CoSi (Pnma, no. 62); HSE06 (remark: without LO-TO splitting); highest-frequency Γ mode without LO–TO splitting: 439 cm^-1; vs observed: CoSi (B20 cubic, P213): highest zone-centre phonon 423.4 cm⁻¹ (single crystal, 40 K, inelastic neutron scattering)
KNa$_2$Au$_3$P$_2$ (R-3m, no. 166), shear strain of +1.5% between the [1-100] and [0001] directions; r²SCAN (remark: without LO-TO splitting); highest-frequency Γ mode without LO–TO splitting: 358 cm^-1
TiVInC (P6$_3$mc, no. 186); GGA-PBEsol (remark: without LO-TO splitting); highest-frequency Γ mode without LO–TO splitting: 679 cm^-1
La2NbAsO8 (I-4m2), +2% biaxial strain in the (100) plane; GGA-PBEsol (remark: without LO-TO splitting); highest-frequency Γ mode without LO–TO splitting: 855 cm^-1
La2Y2PSbBi2 (P2/m), +1.2% biaxial strain in the (100) plane; GGA-PBEsol (remark: without LO-TO splitting); highest-frequency Γ mode without LO–TO splitting: 218 cm^-1
In4GaP3Sb2 (R3m), -0.8% biaxial strain in the (11-20) plane; PET-OMAD-S (machine-learned potential) (remark: without LO-TO splitting); highest-frequency Γ mode without LO–TO splitting: 320 cm^-1
VMn$_2$ (I4/mmm, no. 139); r²SCAN (remark: without LO-TO splitting); highest-frequency Γ mode without LO–TO splitting: 355 cm^-1
AgAlSe$_2$ (P3m1, no. 156), uniaxial strain ε = +1.5% along [1-100]; CHGNet 0.3.0 (machine-learned potential) (remark: doubtful: this method may have relaxed the cell to another structure than the given one; without LO-TO splitting); highest-frequency Γ mode without LO–TO splitting: 306 cm^-1
Hg$_4$CdSe$_2$Te$_3$ (Imm2, no. 44), (010) plane strained biaxially by +1%; SOGGA (remark: without LO-TO splitting); highest-frequency Γ mode without LO–TO splitting: 171 cm^-1
Ti$_6$CN$_5$ (P-3m1, no. 164); GGA-PBEsol (remark: without LO-TO splitting); highest-frequency Γ mode without LO–TO splitting: 681 cm^-1
rock-salt SnTe (Fm-3m), -2.25% uniaxial strain along [001]; GGA-PBEsol (remark: without LO-TO splitting); highest-frequency Γ mode without LO–TO splitting: 58 cm^-1; vs observed: unstrained SnTe (rock salt, Fm-3m): zone-centre TO phonon 3.2 meV (4 K)
ScInN2 (P-3m1); r²SCAN (remark: without LO-TO splitting); highest-frequency Γ mode without LO–TO splitting: 643 cm^-1
AgSnSb (F-43m, no. 216), uniaxial strain ε = +1.5% along [001]; GGA-PBEsol (remark: without LO-TO splitting); highest-frequency Γ mode without LO–TO splitting: 113 cm^-1
PbGe$_7$ (P3m1, no. 156); PET-MAD-S 1.6 (machine-learned potential) (remark: without LO-TO splitting); highest-frequency Γ mode without LO–TO splitting: 275 cm^-1
SnSi$_5$ (Cmc2$_1$, no. 36); r²SCAN (remark: without LO-TO splitting); highest-frequency Γ mode without LO–TO splitting: 508 cm^-1
Zn$_2$GeO$_4$ (Imma, no. 74), lattice parameters set to Zn$_2$ZrO$_4$ values; SevenNet-l3i5+D3(BJ) (machine-learned potential) (remark: without LO-TO splitting); highest-frequency Γ mode without LO–TO splitting: 573 cm^-1; vs observed: unstrained Zn2GeO4 (R-3): highest zone-centre phonon 802 cm⁻¹ (micro-Raman)
Rb2TiCl4Br2 (I4/mmm), +1.6% biaxial strain in the (001) plane; HSE06 (remark: without LO-TO splitting); highest-frequency Γ mode without LO–TO splitting: 334 cm^-1
InHBr (Immm, no. 71); r²SCAN (remark: doubtful: it relaxed to a cell whose proportions differ from the given one's by over 8%; without LO-TO splitting); highest-frequency Γ mode without LO–TO splitting: 4404 cm^-1
In3Al4P7 (R3m), on the lattice of In3Al4As7; GGA-PBEsol (remark: without LO-TO splitting); highest-frequency Γ mode without LO–TO splitting: 411 cm^-1
CaTiF6 (Fm-3m); GGA-PBEsol (remark: without LO-TO splitting); highest-frequency Γ mode without LO–TO splitting: 645 cm^-1
TlSbTe$_2$ (R3m, no. 160); r²SCAN (remark: without LO-TO splitting); highest-frequency Γ mode without LO–TO splitting: 145 cm^-1
Y2ScInN4 (P4/mmm), -0.5% biaxial strain in the (001) plane; r²SCAN (remark: without LO-TO splitting); highest-frequency Γ mode without LO–TO splitting: 499 cm^-1
Zr$_2$Ta$_2$Cu (I4/mmm, no. 139); GGA-PBEsol (remark: without LO-TO splitting); highest-frequency Γ mode without LO–TO splitting: 190 cm^-1
TaF$_2$Cl$_2$ (P2/c, no. 13), at p = 4.5 GPa; r2SCAN+rVV10 (remark: without LO-TO splitting); highest-frequency Γ mode without LO–TO splitting: 524 cm^-1
SrAg$_2$GeS$_4$ (I222, no. 23); r²SCAN (remark: without LO-TO splitting); highest-frequency Γ mode without LO–TO splitting: 389 cm^-1
Gd$_2$Si$_2$O$_7$ (C2/m, no. 12), (100) plane strained biaxially by -0.75%; GGA-PBEsol (remark: without LO-TO splitting); highest-frequency Γ mode without LO–TO splitting: 1037 cm^-1
InVO$_4$ (I4$_1$/a, no. 88); HSE06 (remark: without LO-TO splitting); highest-frequency Γ mode without LO–TO splitting: 864 cm^-1; vs observed: InVO4 (Cmcm): highest zone-centre phonon 918 cm⁻¹ (Raman)
In$_2$Ga$_3$As$_3$Bi$_2$ (R3m, no. 160); PET-MAD-S 1.6 (machine-learned potential) (remark: without LO-TO splitting); highest-frequency Γ mode without LO–TO splitting: 257 cm^-1
Mg$_2$CdZnSe$_4$ (Cm, no. 8), (001) plane strained biaxially by -0.8%; GGA-PBEsol (remark: without LO-TO splitting); highest-frequency Γ mode without LO–TO splitting: 299 cm^-1
CsCo$_2$P$_2$ (I4/mmm, no. 139), +1.6% axial strain along [001] at fixed cross-section; GGA-PBEsol (remark: without LO-TO splitting); highest-frequency Γ mode without LO–TO splitting: 397 cm^-1
ordered ZnS$_{0.5}$Se$_{0.5}$ (Pmm2, no. 25); GGA-PBEsol (remark: without LO-TO splitting); highest-frequency Γ mode without LO–TO splitting: 319 cm^-1
Li$_2$Zn$_3$ (P-3m1, no. 164); GGA-PBEsol (remark: without LO-TO splitting); highest-frequency Γ mode without LO–TO splitting: 426 cm^-1